Calculated properties

Within r2SCAN+U+rVV10, VPbNa$_{2}$Cl$_{8}$ (#10) is found to have an average volume per atom of 25 Å³ per atom.

Within r²SCAN, NaB$_{15}$ (#24) is found to have an average volume per atom of 8 Å³ per atom. When NaB15 (Imma) is measured, the volume is 7.92 Å³/atom (diffraction).

Within r²SCAN, CaAlAs (Pnma) is found to have an average volume per atom of 24 Å³ per atom.

LaTlOSe (#12) was studied in r2SCAN+rVV10, where its average volume per atom equals 24 Å³ per atom.

WCs$_{3}$Cl$_{8}$ (#36) was studied in r2SCAN+U+rVV10, where its average volume per atom equals 32 Å³ per atom.

Rh$_{2}$MgSrGe$_{2}$ (#99) was studied in r²SCAN, where its average volume per atom equals 21 Å³ per atom.

Sn$_{7}$Y$_{3}$ (#65) was studied in r²SCAN, where its average volume per atom equals 26 Å³ per atom.

Within r²SCAN, In$_{3}$Ag$_{2}$Ba$_{2}$ (#12) is found to have an average volume per atom of 30 Å³ per atom.

CsMo$_{4}$O$_{28}$P$_{7}$ (#2) was studied in r2SCAN+U, where its average volume per atom equals 15 Å³ per atom.

C$_{12}$H$_{10}$CuN$_{2}$O$_{8}$ (#2) was studied in r2SCAN+rVV10, where its average volume per atom equals 9 Å³ per atom.

PdK$_{2}$FrF$_{5}$ (#127) was studied in r²SCAN, where its average volume per atom equals 19 Å³ per atom.

PdRhMg$_{2}$ (#123) was studied in r²SCAN, where its average volume per atom equals 15 Å³ per atom.

Within r²SCAN, Pd$_{3}$Te (#82) is found to have an average volume per atom of 17 Å³ per atom.

Ni5Pt2Ga2 (C2/m) was studied in r²SCAN, where its average volume per atom equals 12 Å³ per atom.

MgPt2Al (Fm-3m) was studied in r²SCAN, where its average volume per atom equals 15 Å³ per atom.

Within r2SCAN+rVV10, Ca3P (P21/m) is found to have an average volume per atom of 33 Å³ per atom.